{"formula": "β-AlCo", "expt.": "formation enthalpy = -108 kJ/mol", "xc": "MACE-MPA-0 (machine-learned potential)", "formation energy [eV/atom]": -0.61}
{"formula": "hexagonal Na3Sb", "expt.": "formation enthalpy = -197.5 kJ/mol, or -0.5117 eV/atom (298 K)", "xc": "DFT-PBE", "formation energy [eV/atom]": -0.43}
{"formula": "V2ZrHfN4", "sg": "Cmmm", "xc": "PET-OMat-S (machine-learned potential)", "remark": "not the ground state", "formation energy [eV/atom]": -1.35}
{"formula": "PbS", "sg": "P63/mmc", "expt.": "PbS (Fm-3m): formation enthalpy = -100 kJ/mol (298 K)", "xc": "PET-OMAD-S (machine-learned potential)", "formation energy [eV/atom]": -0.50}